- orthorhombic ZrHfCo4Si4 (Cmmm), (001) in-plane biaxial strain of +1.5%: DFT-PBEsol energy relative to the unstrained cell 7.519 meV/atom, mean in-plane stress, positive in tension 6.117 GPa
- rhombohedral Sn2GaCuO6 (R3): MACE-MPA-0 (machine-learned potential) elastic constant C44 37.72 GPa, Poisson's ratio (Hill average) 0.348, longitudinal speed of sound in a polycrystal 5.747 km/s, transverse speed of sound in a polycrystal 2.774 km/s, elastic Debye temperature 408.3 K
- tetragonal Al5Ta3 (P4/mmm): DFT-PBEsol (remark: doubtful) density of states within about 0.2 eV of the Fermi level 0.426 states/eV per atom
- monoclinic SnGeO4 (P2/c), (001) in-plane biaxial strain of +1%: DFT-PBE mean electron mass 0.16 electron masses
- monoclinic GeC3O8 (C2): DFT-PBEsol mean electron mass 0.87 electron masses
- 1T-HfTe2: r²SCAN+D3(BJ) elastic constant C13 8.44 GPa, elastic constant C33 32.98 GPa, elastic constant C44 13.29 GPa, Poisson's ratio (Hill average) 0.190
- hexagonal In2SbBr (P-6m2), at a pressure of 2 GPa: PBE+D4 density of states within about 0.2 eV of the Fermi level 0.369 states/eV per atom
- C40 CrSi2: MACE-MPA-0 (machine-learned potential) elastic Debye temperature 757.8 K [expt.: Debye temperature 793 K (single crystal, from elastic constants, from the single-crystal elastic constants of Nakamura)]
- cubic SbO2 (Fm-3m): DFT-PBEsol density 7.111 g/cm³, mean distance to the nearest neighbour 2.268 Å, lattice constant a 5.237 Å, mean distance from the Sb site to its 8 nearest neighbours 2.268 Å [expt.: SbO2 (orthorhombic, Pna21): density 6.64 g/cm³ (298 K)]
- rhombohedral Al2PAs (R3m), (0001) in-plane biaxial strain of +0.5%: GW (G₀W₀@PBE) calculated band gap 2.09 eV
- rhombohedral Al2LuLaO6 (R3), (0001) in-plane biaxial strain of +1%: CHGNet 0.3.0 (machine-learned potential) volume 10.9 Å³ per atom
- AlIn2GaAs4 (P-42m), -0.8% uniaxial strain along [001]: SevenNet-l3i5 (machine-learned potential) energy relative to the unstrained cell 0.278 meV/atom, uniaxial stress, positive in tension -0.414 GPa
- brookite TiO2: DFT-PBEsol static permittivity 63.6 [expt.: static permittivity 78 (brookite, 298 K, at 1 MHz)]
- trigonal Ga3NPAs (P3m1): SevenNet-l3i5 (machine-learned potential) volume 18.6 Å³ per atom
- tetragonal PbSnBa2O6 (P4/mmm): DFT-PBE (remark: doubtful: it includes the strain energy of another functional's geometry) energy of formation -1.85 eV per atom
- rhombohedral NbTiCSi (R3m): DFT-PBE volume 13.8 Å³ per atom
- monoclinic Al2NiCo (Pm), (001) in-plane biaxial strain of +1.6%: DFT-PBE calculated band gap 0.00 eV
- tetragonal NbBiBa2O6 (P4/mmm), at a pressure of 4 GPa: DFT (LDA) density of states within about 0.2 eV of the Fermi level 0.144 states/eV per atom
- tetragonal Fe10Sr4NaAs10 (I4/m): DFT-PBE largest spin moment on one atom 0.900 μB
- tetragonal TaW2 (I4/mmm): EAM (force field) volume 16.4 Å³ per atom
- hexagonal Pt8Ge3Si (P-6m2): DFT-r2SCAN density of states within about 0.4 eV of the Fermi level 0.398 states/eV per atom
- anatase HfO2 (I41/amd): DFT-PBE volume 13.9 Å³ per atom [expt.: HfO2 (P21/c): volume 11.53 Å³/atom (diffraction)]
- rock-salt TiN (Fm-3m): PET-OMAD-S (machine-learned potential) volume 9.3 Å³ per atom [expt.: volume 9.51 Å³/atom (diffraction)]
- tetragonal Al2Ti3Y3C2 (P4mm), (100) in-plane biaxial strain of +1.5%: DFT-r2SCAN density of states within about 0.2 eV of the Fermi level 0.683 states/eV per atom